Calculated properties

| Crystal | Space group | Case | Theory | Remark | Result | measured |
|---|---|---|---|---|---|---|
| In2Ga2S3Se | Cm | - | SCAN | - | calculated band gap 1.38 eV | - |
| monoclinic zinc diarsenide | - | mercury incorporated on the zinc sublattice (site 2 of 2), 1/16 substitution | r2SCAN meta-GGA | - | lattice constant a 9.317 Å; lattice constant b 7.704 Å; lattice constant c 8.044 Å; mean distance from the doped site to its 4 nearest neighbours 2.635 Å; change in volume per atom 1.028 % | - |
| TiO2-II | Pbcn | - | HSE06 hybrid DFT | - | calculated widest gap near the Fermi level 4.237 eV; calculated gap between filled and empty levels 4.237 eV | TiO2 (Pbcn): band gap 3.18 eV (powder, nanostructure, valence-loss EELS and UV-VIS diffuse reflectance) |
| (1 0 0)-oriented Cu2SiSe3 surface | Imm2 | slab thickness = 11.7 Å | r2SCAN meta-GGA | - | surface energy 0.22 J/m² | - |
| Mg3ZnGa4 | Immm | - | DFT (PBEsol) | - | volume 18.3 Å³ per atom | - |
| HfZrNb2N4 | P3m1 | neutral antisite niobium on the zirconium sublattice, relative to the pure elements, supercell of 32 atoms | r2SCAN+SOC | - | formation energy 1.12 eV | - |
| Cs4CaF5 | I4/m | - | SevenNet-l3i5 (machine-learned potential) | - | lowest optical phonon at the zone centre (negative if imaginary) 39.05 cm⁻¹ | - |
| Li2ZnCdAs2 | P-4m2 | - | DFT (PBEsol) | - | elastic constant C44 41.64 GPa; Poisson's ratio (Hill average) 0.228; longitudinal speed of sound in a polycrystal 4.567 km/s; transverse speed of sound in a polycrystal 2.712 km/s; elastic Debye temperature 337.7 K | - |
| Cs2LiAgBrCl3 | Pmm2 | - | N12 | - | median energy of the optical transitions 9.106 eV | - |
| (1 1 0)-oriented SrHN surface | I4mm | slab thickness = 7.9 Å | HSE06 hybrid DFT | - | distance between the film's outermost nuclei 7.116 Å; shortest distance between two atoms 1.028 Å | - |
| V2Ir3Zn | P4/mmm | - | rev-vdW-DF2 | - | density of states within about 0.4 eV of the Fermi level 0.861 states/eV per atom | - |
| RuCoPbO6 | P312 | neutral He interstitial, 27-atom cell, from the pure elements | HSE06 hybrid DFT | doubtful: it includes the strain energy of another functional's geometry | formation energy 1.00 eV | - |